At the PBEsol level, HfTiNbN3 [#107] shows a formation energy from the elements of -1.71 eV/atom.

According to r²SCAN, NbMoN2 [#44] has a formation energy from the elements of -0.90 eV/atom.

At the MACE-MPA-0 (machine-learned potential) level, A15 V3Au [Pm-3n] shows a formation energy from the elements of -0.04 eV/atom.

According to PBE, BeSSe4 [#82] (remark: doubtful: it includes the strain energy of another functional's geometry) has a formation energy from the elements of 0.08 eV/atom.

According to LDA, Heusler LiAg2Sn [Fm-3m] (remark: doubtful: it includes the strain energy of another functional's geometry) has a formation energy from the elements of -0.26 eV/atom.

According to PBE, AuSn3 [#221] has a formation energy from the elements of 0.04 eV/atom.

According to PBEsol, triniobium aluminide (Nb3Al) [#71] has a formation energy from the elements of -0.10 eV/atom. Measurements on Nb3Al (Pm-3n) find a formation enthalpy of -77 kJ/mol (powder, 298 K, Knudsen effusion vapour pressure).

According to r²SCAN, Sc2BGe2 [#139] has a formation energy from the elements of -0.18 eV/atom.

According to r²SCAN+rVV10, TiW2 [#139] has a formation energy from the elements of -0.03 eV/atom.

According to r²SCAN, AgCuAl2 [#187] (remark: doubtful: it includes the strain energy of another functional's geometry) has a formation energy from the elements of -0.07 eV/atom.

According to PBEsol, rock salt columbium carbide [#225] has a formation energy from the elements of -0.64 eV/atom. In experiments on NbC (Fm-3m), the formation enthalpy is -33.2 kcal/mol (298 K).

According to r²SCAN, Zr3WN4 [#221] has a formation energy from the elements of -1.40 eV/atom.

At the LDA level, ScYAl2N4 [#99] (remark: doubtful: it includes the strain energy of another functional's geometry) shows a formation energy from the elements of -1.92 eV/atom.

At the r²SCAN level, hafnium silicon selenide (HfSiSe) [#129] shows a formation energy from the elements of -1.10 eV/atom.

At the PBE+D3(BJ) level, rock salt sodium fluoride [#225] shows a formation energy from the elements of -2.79 eV/atom. When it is measured, the formation enthalpy is -136 kcal/mol (NaCl type, 298 K).

At the r²SCAN level, TaIr2Al [#123] shows a formation energy from the elements of -0.90 eV/atom.

According to PBEsol, defect chalcopyrite zinc gallium telluride has a formation energy from the elements of -0.33 eV/atom.

At the PBEsol level, magnesium aluminium oxide spinel [#227] shows a formation energy from the elements of -3.10 eV/atom. Measurements on MgAl2O4 (Fd-3m) find a formation enthalpy of -548.76 kcal/mol (298 K).

According to AM05, K4H3I [#221] has a formation energy from the elements of -0.51 eV/atom.

According to SevenNet-l3i5 (machine-learned potential), δ-Al3Ni2 [P-3m1] has a formation energy from the elements of -0.65 eV/atom. Experimentally, it has a formation enthalpy of -282.6 kJ/mol, or -0.5858 eV/atom (δ).

At the r²SCAN level, TiNbAl2 [#119] shows a formation energy from the elements of -0.38 eV/atom.

At the PBEsol level, ZrTi3N4 [#65] shows a formation energy from the elements of -1.88 eV/atom.

According to PET-OMAD-S (machine-learned potential), SnZrSe4 [I-4] has a formation energy from the elements of -0.58 eV/atom.

According to r²SCAN, ScCu2 [#139] has a formation energy from the elements of -0.26 eV/atom.

According to r²SCAN, HfNbC2 [#123] has a formation energy from the elements of -0.92 eV/atom.

According to PBE, ScAg2 [#139] has a formation energy from the elements of -0.30 eV/atom.

At the PET-OMAD-S (machine-learned potential) level, InBNP [#156] shows a formation energy from the elements of -0.20 eV/atom.

According to r²SCAN, L12 ScPd3 [Pm-3m] has a formation energy from the elements of -0.88 eV/atom.

According to PBEsol, double perovskite caesium sodium bismuth chloride has a formation energy from the elements of -1.66 eV/atom.

According to r²SCAN, BV2 [P-3m1] has a formation energy from the elements of -0.23 eV/atom.

According to LDA, Ca3CdHg2 [P-3m1] has a formation energy from the elements of -0.58 eV/atom.

At the r²SCAN level, delta1-molybdenum mononitride shows a formation energy from the elements of -0.41 eV/atom. Experimentally, MoN (phase not stated) has a formation enthalpy of -70 kJ/mol.